First-principles data

rev-vdW-DF2 run on CsBiGeS4 (P21/c) finished: lattice constant a = 6.575 Å, lattice constant b = 6.847 Å, lattice constant c = 19.033 Å, cell angle β = 111.86 degrees
r²SCAN0 run on RbSn2Br5 (I4/mcm) finished: formation energy = -1.18 eV/atom
r²SCAN0 run on Mn3B4 (Immm) finished: formation energy = -0.08 eV/atom; vs lab value: formation enthalpy -236.4 kJ/mol (orthorhombic, 298 K)
vdW-DF2 run on cubic BaSnO3 finished: isotropic shear modulus = 81.7 GPa, isotropic Young's modulus = 199 GPa, isotropic Poisson's ratio = 0.216, elastic constant C11 = 218 GPa, elastic constant C12 = 65.7 GPa, elastic constant C13 = 65.7 GPa; vs lab value: shear modulus 99.9 GPa (polycrystal, 95% dense, ultrasonic pulse-echo), Young's modulus 244 GPa (cubic, ceramic, 298 K, about 95% dense), Poisson's ratio 0.22 (cubic, ceramic, 298 K, about 95% dense, derived from measured E and G)
DFT (PBE) run on CdI2-type MgI2 (P-3m1) finished: computed band gap = 3.63 eV
an optimally tuned hybrid with spin-orbit coupling run on elpasolite Cs2NaBiCl6, on the r2SCAN+rVV10 structure finished: computed band gap = 5.19 eV; vs lab value: optical gap 3.1 eV (powder, diffuse reflectance)
RPA run on TaCl3 (C2/m), on the r2SCAN+rVV10 structure finished: formation energy = -1.35 eV/atom; vs lab value: TaCl3 (phase not stated): formation enthalpy -130.5 kcal/mol (298 K)
revTPSS run on Cs2HgCl4 (#62) finished: volume = 38.8 Å³/atom; vs lab value: volume 35.76 Å³/atom (295 K, diffraction)